Simulation summary

| formula | symmetry | case | observed | theory | result |
|---|---|---|---|---|---|
| GaSn$_{2}$Bi | #122 | - | - | r2SCAN+rVV10 | average volume per atom 33.3 Å^3/atom |
| Sb$_{2}$OF$_{8}$ | #15 | - | - | r2SCAN+rVV10 | formation energy -2.31 eV/atom |
| tetragonal sodium tetrathioantimonate | - | - | volume 23.39 Å³/atom (diffraction) | r2SCAN+rVV10 | average volume per atom 22.7 Å^3/atom |
| K$_{2}$Mn$_{2}$C$_{12}$O$_{12}$·2H$_{2}$O | #14 | - | - | a learned potential, on slabs that it relaxed and DFT didn't | Wulff-averaged surface energy from slabs optimized by a machine learning interatomic potential without DFT relaxation 0.49 J/m^2; relative area of the predominant {hkl} family on the equilibrium crystal shape (ECS), from MLIP-optimized slabs without DFT reoptimization 39 %; flatness of the Wulff polyhedron based on surface slabs relaxed only with a machine-learned force field 1.16; Wulff shape elongation (MLIP-relaxed slabs, no DFT relaxation) 1.48; sphericity of the equilibrium crystal shape from slabs relaxed with a machine-learning potential rather than DFT 0.88 |
| Ga7Al8BiSb16 | P1 | - | - | HSEsol | theoretical band-gap energy 0.74 eV |
| TaNbSe | #129 | - | - | rev-vdW-DF2 | mass density 10.41 g cm⁻³; energy above the convex hull of competing phases -6 meV/atom; density of states at the Fermi energy 0.57 per eV per atom |
| AgCuZnSiTe$_{4}$ | #82 | - | - | HSE06+D3 | formation energy -0.22 eV/atom |
| PrCuSe$_{2}$ | #14 | (1 1 0) face | - | r2SCAN | surface formation energy 0.56 J/m^2 |